Calculated properties

formula; symmetry; method; remark; result; experiment
Ra2SrI6; P-62m; r²SCAN+rVV10; without LO-TO splitting; highest zone-center phonon frequency 114 cm⁻¹; -
Ca2MgPt2; Immm; r²SCAN; -; "density 7.47 g/cm³; energy above competing phases -25 meV/atom; cohesive energy 4.38 eV/atom; states at Fermi level 0.41 per eV per atom"; -
CaCu2Si2; I4/mmm; r²SCAN; -; volume 16.1 Å³ per atom; volume 16.32 Å³/atom (diffraction)
CsAgS; Cmcm; r²SCAN+rVV10; -; net magnetic moment 0.00 μB per atom; -
diselenium dibromide; Pbcn; r²SCAN+rVV10; -; formation energy -0.07 eV per atom; -
Li2HfTeO6; R3; r²SCAN; -; formation energy -2.33 eV per atom; -
WO2Cl2; Fmm2; r²SCAN+D4; -; volume 20.9 Å³ per atom; -
Bi2MoO6; Aea2; r²SCAN; -; "electronic permittivity 5.79; lowest optical vibration at Γ -38 cm⁻¹; highest vibration at Γ, with the longitudinal shift 953 cm⁻¹"; -
tin monosulfide; Pnma; derived from a calculation of effective masses (r²SCAN on HSE06+D3's structure, without spin-orbit coupling); -; mean hole mass within the layers in r2SCAN 0.22 mₑ; -
LiLaSb2; P4/nmm; r²SCAN+rVV10; -; volume 26.5 Å³ per atom; -
Y2CH2; P-3m1; HSE06+D3; -; calculated band gap 0.00 eV; -
RbAuBr3; C2/m; r²SCAN+rVV10; or more; electron mass in the heaviest direction 50 mₑ; -
BaMo2N4; P6322; GGA-PBEsol; -; calculated band gap 0.00 eV; -
PtAlSi; Pnma; r²SCAN; -; volume 15.1 Å³ per atom; -
Er4Al2O9; P21/c; r²SCAN; -; formation energy -3.75 eV per atom; -
KF3; R-3m; r²SCAN; -; calculated least direct gap 2.83 eV; -